Simulation summary

PbGeSSe(1 1 0) slab in No. 31, 7.6 Å film by PBE => VBM depth below vacuum 4.2 eV
alumotantite (aluminum tantalate), (0 1 0) facet, 5.6 Å film by PBEsol => VBM depth below vacuum 7.5 eV
MgGeN2 in P3m1, (11-20) surface, 11.2 Å film by PBEsol+D3 => VBM depth below vacuum 4.6 eV
BaAl2P2 in P63/mmc, (11-20) surface, 7.9 Å film by BLYP => VBM depth below vacuum 2.5 eV
potassium metaantimonate(11-20) slab in No. 148, 8.2 Å film by PBE => VBM depth below vacuum 6.2 eV
half-Heusler ScPdSb in F-43m, (110) surface, 8.9 Å film by PBEsol => VBM depth below vacuum 3.9 eV
Mg2Sn3O8 in C2/m, (100) surface, 14.8 Å film by PBE+D3(BJ) => VBM depth below vacuum 6.5 eV
Mo2WS6 in No. 8, nanosheet, 1 layer by LDA => VBM depth below vacuum 6.1 eV
stishovite (silica), (1 0 0) facet, 10.5 Å film by PBEsol => VBM depth below vacuum 8.6 eV [lab value: SiO2 (amorphous): ionisation energy = 9.4 eV]
rutile tin dioxide(0 0 1) slab, 6.5 Å film by HSE06@PBE => VBM depth below vacuum 8.3 eV [lab value: SnO2 (P42/mnm): ionisation energy = 7.9 eV]
GaS in P63mc, sheet, 3 layers by HSE06@PBE => VBM depth below vacuum 6.3 eV [lab value: GaS (P63/mmc): ionisation energy = 6.5 eV (ultraviolet photoemission in ultrahigh vacuum)]
SnMgSTe(11-20) slab in No. 160, 14.2 Å film by r²SCAN => VBM depth below vacuum 4.6 eV
ZnHgCdTe3(1 0 0) slab in No. 44, 4.5 Å film by RPBE => VBM depth below vacuum 5.1 eV
Ca2BaSb2(11-20) slab in No. 164, 10.2 Å film by HSE06@PBE => VBM depth below vacuum 4.1 eV
cubic gallium arsenide(1 1 0) slab, 16.1 Å film by r²SCAN => VBM depth below vacuum 5.2 eV [lab value: ionisation energy = 5.48 eV (single crystal, (110) face, 1x1 surface)]
GaInS2, nanosheet by RPBE => VBM depth below vacuum 6.3 eV
In5P3AsSb(11-20) slab in No. 160, 8.7 Å film by PBE => VBM depth below vacuum 5.0 eV
Cd2I3Cl, nanosheet by LDA => VBM depth below vacuum 6.4 eV
Sb2SeTe2 in No. 160, nanosheet, 3 layers by LDA (remark: doubtful) => VBM depth below vacuum 4.5 eV
GaSe, sheet by HSE06@PBE => VBM depth below vacuum 6.3 eV
GeSiO4(0 0 1) slab in No. 13, 7.0 Å film by HSE03 => VBM depth below vacuum 8.4 eV
Al2GaPAs2(11-20) slab in No. 156, 7.9 Å film by r²SCAN => VBM depth below vacuum 5.6 eV
platinum disulfide in No. 164, nanosheet, 3 layers by HSE03 => VBM depth below vacuum 5.8 eV
Al3NPAs(11-20) slab in No. 156, 3.7 Å film by HSEsol => VBM depth below vacuum 6.1 eV